compound & symmetry & method & incompressibility [GPa] & experiment \\
\hline
Ga₂Ti₂Y & I4/mmm & r²SCAN & 92 & - \\
CaZnP & C2/m & r²SCAN & 63 & - \\
Cu₂O₅Pr₂ & Pbam & r²SCAN & 140 & - \\
B₁₂LaSr & P4/mmm & r²SCAN & 168 & - \\
AlCuNi₆ & P4/mmm & r²SCAN & 203 & - \\
GeN₄SnZn₂ & I4̄ & r²SCAN & 168 & - \\
AlIn₃La₃ & C2/m & r²SCAN & 54 & - \\
BaClO₃V & Pnma & r²SCAN & 58 & - \\
BiCuO₃ & Pnma & r²SCAN & 44 & - \\
CrMg₃Rh₄ & P4/mmm & r²SCAN & 141 & - \\
ClHSeZr & R3m & r2SCAN+rVV10 & 43 & - \\
AgGa₄IrSc₂ & Amm2 & r²SCAN & 118 & - \\
Mg5Au2 & Ibam & r²SCAN & 66 & - \\
AlB2-type B₂Cr & P6/mmm & r²SCAN & 228 & bulk modulus 230 GPa (powder, high-pressure X-ray diffraction) \\
CaMg₂O₇Ti₂ & Cmc2₁ & r²SCAN & 170 & - \\
Al₈Hf₃W & R3m & r²SCAN & 139 & - \\
Nb8Co & I4/mmm & r²SCAN & 177 & - \\
CaNi₂O₆Te & R3 & r2SCAN+U & 154 & - \\
monazite-type O₄PrV & - & r²SCAN & 111 & - \\
RhZn4 & I4/m & r²SCAN & 133 & - \\
AlBa₂S₅Y & Cmc2₁ & r2SCAN+rVV10 & 47 & - \\
AlO₆Sr₂Zr & Fm3̄m & r²SCAN & 165 & - \\
Al₈Cu₃Y₃ & Immm & r²SCAN & 88 & - \\
K₅O₁₂Pu₃ & P6̄2m & r²SCAN & 50 & - \\